Formula, Space group, System, measured, Functional, Remark, Result
Fe1 Pd2 Rh1, I-4m2, -, -, v2-sregTM, -, N(E) within ~0.2 eV of E_F 1.166 states/eV per atom; avg. Fermi velocity v_F 2.619 10⁵ m/s; spin polarization P close to the Fermi level -3.57 %; largest atomic spin magnetic moment 3.160 μB
FeCo2Ga, Fm-3m, at 6 GPa, -, PBEsol, -, N(E) within ~0.2 eV of E_F 0.290 states/eV per atom; avg. Fermi velocity v_F 5.864 10⁵ m/s; spin polarization P close to the Fermi level 49.81 %; largest atomic spin magnetic moment 2.696 μB
Au4 Ba1 Bi4, I4/m, -, -, rMS-RPBEl, doubtful, N(E) within ~0.2 eV of E_F 0.353 states/eV per atom
Ag4 Au3 Sr2, Fmmm, on the lattice of Sr2Pd3Ag4, -, LDA, -, N(E) within ~0.2 eV of E_F 0.309 states/eV per atom
ordered Sn0.5Ge0.125Si0.375, P3m1, -, -, WC, -, N(E) within ~0.2 eV of E_F 0.263 states/eV per atom
Ag1 Co6 Ni1, P4/mmm, at 3 GPa, -, PBEsol, -, N(E) within ~0.2 eV of E_F 1.152 states/eV per atom; spin polarization P close to the Fermi level -74.03 %; largest atomic spin magnetic moment 1.705 μB
Al3 Co2, P-3m1, -1% biaxial strain in the (11-20) plane, -, r2SCAN, -, N(E) within ~0.2 eV of E_F 0.744 states/eV per atom; strain energy 2.734 meV/atom; average of the two in-plane principal stresses (tension taken as positive) -3.301 GPa
Nb2GaC, R3m, -, -, LDA, -, N(E) within ~0.2 eV of E_F 0.378 states/eV per atom; avg. Fermi velocity v_F 4.908 10⁵ m/s
C1 Ta2 Ti1, Cmmm, on the lattice of ZrTa2C, -, SG4, -, N(E) within ~0.2 eV of E_F 0.658 states/eV per atom; avg. Fermi velocity v_F 2.994 10⁵ m/s
ordered Zr0.5Ti0.5Se2, P2/m, -2% biaxial strain in the (001) plane, -, r2SCAN+D3(BJ), -, N(E) within ~0.2 eV of E_F 0.117 states/eV per atom; strain energy 5.370 meV/atom; average of the two in-plane principal stresses (tension taken as positive) -1.852 GPa
C4 Mo1 Zr3, I4/mmm, -, -, r2SCAN+SOC, -, N(E) within ~0.2 eV of E_F 0.351 states/eV per atom
Al1 Co4 Ge1 Mn2, R-3m, -, -, HSE06, -, N(E) within ~0.2 eV of E_F 0.467 states/eV per atom; spin polarization P close to the Fermi level -50.83 %; largest atomic spin magnetic moment 3.874 μB
PbO2, I41/amd, -, -, optPBE-vdW, -, N(E) within ~0.2 eV of E_F 0.560 states/eV per atom
CaLiGa3, I-4m2, -3% uniaxial strain along [100], -, OFR2, -, N(E) within ~0.2 eV of E_F 0.358 states/eV per atom
Al3 Cu3 Ru1, R3m, -, -, PBEsol, -, N(E) within ~0.2 eV of E_F 0.555 states/eV per atom
Al3 Hf3 Pd2, P-62m, -, -, r2SCAN-L, -, N(E) within ~0.2 eV of E_F 0.561 states/eV per atom
ordered Zr1.5Ti0.5CSn, P3m1, +2.4% uniaxial strain along [11-20], -, PBEsol, -, N(E) within ~0.2 eV of E_F 0.432 states/eV per atom; strain energy 5.359 meV/atom; σ_uniaxial (tensile > 0) 4.337 GPa
AlB2-type chromium diboride, -, +1.5% biaxial strain in the (0001) plane, "CrB2 (P6/mmm): ordered moment 0.5 μB (for Cr, in a cycloidal order, by neutron scattering, on a very thin sample)", LDA, -, N(E) within ~0.2 eV of E_F 0.822 states/eV per atom; avg. Fermi velocity v_F 2.892 10⁵ m/s; largest atomic spin magnetic moment 0.000 μB; strain energy 5.813 meV/atom; average of the two in-plane principal stresses (tension taken as positive) 9.124 GPa
Ga2 O2 Sn1 Ti5, Amm2, -, -, HSE06, -, N(E) within ~0.2 eV of E_F 0.328 states/eV per atom
Pd3AgCu2Au2, R3m, -, -, r2SCAN, -, N(E) within ~0.2 eV of E_F 0.334 states/eV per atom
B2 Fe1 W2, P4/mbm, "+1.5% uniaxial strain along [001], other dimensions held", -, TPSS, -, N(E) within ~0.2 eV of E_F 0.458 states/eV per atom; spin polarization P close to the Fermi level -34.28 %; largest atomic spin magnetic moment 1.635 μB; strain energy 3.666 meV/atom; σ_uniaxial (tensile > 0) 7.531 GPa
ordered NiSi0.25Ge0.75, Pm, -1.5% biaxial strain in the (010) plane, -, revTPSS, -, N(E) within ~0.2 eV of E_F 0.272 states/eV per atom
C1 Pb3, Cmme, -, -, PBEsol, -, N(E) within ~0.2 eV of E_F 0.421 states/eV per atom
Al2 Fe3 Ge1, P-3m1, on the lattice of Fe3Al2Si, -, PBEsol, -, N(E) within ~0.2 eV of E_F 0.902 states/eV per atom; spin polarization P close to the Fermi level -37.96 %; largest atomic spin magnetic moment 0.365 μB; MAE (positive for easy axis) 0.001 meV/atom; E_MCA/V (easy axis positive) 0.010 MJ/m³; orbital magnetic moment of the most magnetic element 0.018 μB